Simulation summary

| Crystal | Symmetry | System | Theory | Volume [Å³/atom] | expt. |
|---|---|---|---|---|---|
| full-Heusler Fe2TiGe | Fm-3m | - | PBEsol | 11.7 | - |
| hcp Ru | - | - | optB88-vdW | 13.7 | volume 13.55 Å³/atom (diffraction) |
| Al2AuKO4 | P-3m1 | 2/2 superlattice | PBEsol | 10.9 | - |
| PbSnBa2O6 | P4/mmm | 2/2 superlattice | SevenNet-l3i5 (machine-learned potential) | 15.6 | - |